SnSi4C5 [P3m1] | PET-OMAD-S+D3(BJ) (machine-learned potential) | cell volume per atom: 11.2 Å^3/atom
InGaSe2 [P4/mmm], biaxial ε∥ = +3%, (001) plane | SCAN | cell volume per atom: 23.6 Å^3/atom
ScZn2 [I4/mmm] | DFT (LDA) | cell volume per atom: 15.3 Å^3/atom
MgNiH2 [P4/mmm], biaxial ε∥ = +1%, (001) plane | DFT-PBEsol | cell volume per atom: 8.4 Å^3/atom
GeSi7 [R3m] | Tersoff (force field) | cell volume per atom: 20.3 Å^3/atom
Ba2AgO6I [Fm-3m] | MACE-MPA-0 (machine-learned potential) | cell volume per atom: 15.9 Å^3/atom
wurtzite zinc monoselenide, biaxial ε∥ = +2%, (0001) plane | Stillinger-Weber (force field) | cell volume per atom: 23.3 Å^3/atom; vs observed: unstrained ZnSe (P63mc): volume 22.39 Å³/atom (diffraction)
Na2PdC2 [P-3m1], external pressure of 2.5 GPa | rSCAN | cell volume per atom: 16.8 Å^3/atom
MgCdZnTe3 [P3m1] | DFT-PBE | cell volume per atom: 33.4 Å^3/atom
PtAu [R-3m], biaxial ε∥ = -0.8%, (0001) plane | DFT-PBEsol | cell volume per atom: 16.0 Å^3/atom
InSc3O6 [Cm] | DFT-PBE | cell volume per atom: 12.7 Å^3/atom
MgZn5O6 [P3m1], +1.5% uniaxial deformation along [1-100] | PET-OMat-S+D3(BJ) (machine-learned potential) | cell volume per atom: 12.1 Å^3/atom
Co3NiSi4 [R3], at 8 GPa | SevenNet-l3i5 (machine-learned potential) | cell volume per atom: 10.6 Å^3/atom
CsW2O6 [Fd-3m] | MACE-MPA-0 (machine-learned potential) | cell volume per atom: 16.3 Å^3/atom
EuFe4P2 [P4_2/mnm] | PBE+U | cell volume per atom: 13.3 Å^3/atom
Sr2HfTiO6 [Amm2], started as Amm2 | DFT-PBEsol | cell volume per atom: 13.0 Å^3/atom